Calculated properties

With B3LYP, we obtain for orthorhombic chromium thiobromide [Pmmn, No. 59] (+1.6% uniaxial strain parallel to [001]) a net magnetic moment μ of 1.0 μB/atom. As measured, unstrained CrSBr (orthorhombic layered van der Waals, Pmmn) has a saturation moment per atom of 0.9167 μB (single crystal, in a saturating field, magnetization).